Simulation summary

We ran LDA on an ultrathin sheet of HgHI [No. 1] (number of layers: 1) and found that its formation energy per atom is -0.29 eV per atom. We ran HSE06 on a neutral F interstitial in Ga4AlP4As [I-4] (30-atom cell, from the pure elements) (remark: doubtful: it includes the strain energy of another functional's geometry) and found that its formation enthalpy is -0.64 eV. When the (010) face of HgMg₂Se₃ [No. 9] (d_slab = 19.1 Å) is calculated with PBEsol, the surface formation energy is 0.35 J/m^2. Experiment gives CdZn3Se4 (alloy, F-43m) a band gap of 2.46 eV (film, 15 K, photoluminescence). We ran r2SCAN on CdZn3Se4 [Pmm2] and found that its calculated width of the largest electronic gap close to E_F is 1.536 eV and its calculated electronic gap between occupied and empty levels is 1.536 eV.